1. HfVN2 (space group P4/mmm, No. 123): SevenNet-l3i5 (machine-learned potential) G_VRH 84.11 GPa, E_Hill 229.8 GPa, elastic stiffness constant C11 412.1 GPa, elastic stiffness constant C12 249.8 GPa, elastic stiffness constant C13 180.0 GPa, elastic stiffness constant C33 528.7 GPa
2. Li2FeP2S6 (space group P312, No. 149): PBEsol+U calculated energy gap 0.0 eV
3. Sr2ZrRuO6 (space group P4/mmm), -1.5% uniaxial strain along [001]: PBEsol density of states within about 0.2 eV of the Fermi energy 0.411 states/eV per atom, spin polarisation in the vicinity of the Fermi level -2.01 %, uniaxial stress (+ tensile, − compressive) -4.459 GPa
4. HZO (space group Pban, No. 50): PBE calculated energy gap 4.4 eV
5. Ca3GaN3 (space group P4/mmm): MACE-MPA-0 (machine-learned potential) lowest optical phonon frequency at Γ (imaginary shown as negative) 89.77 cm-1
6. In7Ga (space group Cmmm, No. 65): PET-OMat-S (machine-learned potential) (remark: without LO-TO splitting) ω_max(Γ) 113 cm-1
7. MgZnAl4O8 (space group F-43m, No. 216), (001) plane strained biaxially by +2.25%: PBE calculated minimum direct band gap 4.097 eV
8. GaY2N3 (space group P3m1, No. 156): PBEsol harmonic mean of the directional hole effective masses 2.297 m₀
9. ZrNbCrN3 (space group Imm2, No. 44), (001) plane strained biaxially by -0.75%: PBEsol density of states within about 0.2 eV of the Fermi energy 0.455 states/eV per atom, spin polarisation in the vicinity of the Fermi level 5.64 %, max. atomic spin moment ms 2.260 μ_B, E(ε) − E(0) 2.067 meV per atom, mean biaxial stress (tension positive) -4.014 GPa
10. WSSe (space group P-3m1): LDA calculated minimum direct band gap 0.962 eV [measured: WSSe (alloy, P63/mmc): optical gap 1.77 eV (1 layer, micro-photoluminescence peak)]
11. Fe2CoPdNi4 (space group C2/m), -1.5% uniaxial strain along [010]: PBE longest Pd–X distance (X = first-shell neighbor) 2.575 Å, average lateral strain 0.589 %
12. PtRu3 (space group R-3m, No. 166), -4.5% strain along [1-100], no Poisson relaxation: PBEsol average nearest-neighbor distance 2.594 Å, minimum distance from Pt to its nearest neighbors 2.594 Å, longest Pt–X distance (X = first-shell neighbor) 2.756 Å
13. GaNbC2 (space group P63mc, No. 186), (11-20) plane strained biaxially by +1.5%: WC (remark: doubtful: the gap is so narrow that the bands may be inverted) CBM effective mass 0.33 m₀
14. BaSrZr2O6 (space group P4/mmm, No. 123), P4/mmm atomic arrangement with 67% mixed pairs: PBE (remark: doubtful: the cells may differ in a second way, such as a distortion that only some of them made, so their differences needn't come from the stated change) configurational energy (Imm2 ordering taken as zero) 11.97 meV per atom
15. Fe2RhCo (space group Cmmm, No. 65): PBEsol net spin moment 2.1 μ_B/atom
16. LaLuAl2O6 (space group P-3m1, No. 164): PBEsol CBM effective mass 0.38 m₀
17. CoNi6O8 (space group I4/mmm, No. 139): PBE+U volume 10 A^3/atom
18. VTaNbC3 (space group Cm, No. 8): r2SCAN volume 10 A^3/atom
19. MgZnO2 (space group Pmn21), +0.8% biaxial strain in the (001) plane: PBE lowest optical phonon frequency at Γ (imaginary shown as negative) 113.2 cm-1, mean clamped-ion dielectric constant 3.735, directionally averaged long-wavelength refractive index 1.933
20. MgMnBr4, sheet: PBEsol net spin moment 0.8 μ_B/atom
21. Mg3H4O5 (space group P-3m1, No. 164), +2.4% uniaxial deformation along [1-100]: PBE0 calculated energy gap 6.4 eV
22. SnGe2O6 (space group C222, No. 21), pressurized to 5 GPa: PBE CBM effective mass 0.41 m₀
23. Ru5Cu3 (space group Im-3m, No. 229): PBE calculated energy gap 0.0 eV
24. RuFe3Pb4 (space group R3, No. 146), same cell size and shape as RuFe3Sn4: TPSS density of states within about 0.2 eV of the Fermi energy 0.810 states/eV per atom, spin polarisation in the vicinity of the Fermi level -53.94 %, max. atomic spin moment ms 1.809 μ_B